Formula; Space group; System; Theory; Computed band gap [eV]; experiment
ordered Mg₀.₂₅Zn₀.₇₅O; P3m1; -; HSE06@PBE; 3.00; Mg0.25Zn0.75O (alloy, wurtzite, P63mc): band gap = 3.8 eV (film, 300 K, optical absorption)
MgSiO₃; R3c; -; DFT (PBEsol); 4.71; MgSiO3 (enstatite, Pbca): band gap = 8.8 eV (300 K, normal-incidence specular reflectance)
NaLiMg2F6; Amm2; -; HSE06@PBE; 9.28; -
MgO; -; -; PBE+D2; 4.73; band gap = 7.5 eV (rocksalt, direct)
δ′-Ti₂N(1 1 0) slab; -; 4.4 Å slab; DFT-LDA; 0.00; -
ordered GeS₀.₅Se₀.₅; Pmc2₁; isolated sheet, layer count 2; HSE06@PBE; 1.66; bulk GeS0.5Se0.5 (alloy, Pnma): band gap = 1.38 eV (polarised absorption and photoreflectance)
ordered In₀.₇₅Ga₀.₂₅Te; Pm; isolated sheet, layer count 2; r2SCAN+D3(BJ); 1.22; -
tetradymite-type Bi₂Se₂Te; -; isolated sheet, layer number N = 1; PBE+D3(BJ); 1.17; bulk Bi2Se2Te (alloy, R-3m): band gap = 0.25 eV (ARPES at 10-80 K)
ordered Si₀.₅Ge₀.₅(1 0 0) slab; C2/c; H-terminated 9.6 Å slab; r2SCAN meta-GGA; 1.33; Si0.5Ge0.5 (alloy, amorphous): optical gap = 1.43 eV (film, hydrogenated a-Si,Ge:H, about 50 at.% Ge, magnetron sputtered, Tauc plot)
ordered BaSe₀.₇₅S₁.₂₅; P1; -; PBE0; 2.75; -
TaWC2; P-6m2; -; r2SCAN meta-GGA; 0.00; -
Zn₃AlGaO₆; Pm; -; mBJ; 2.81; -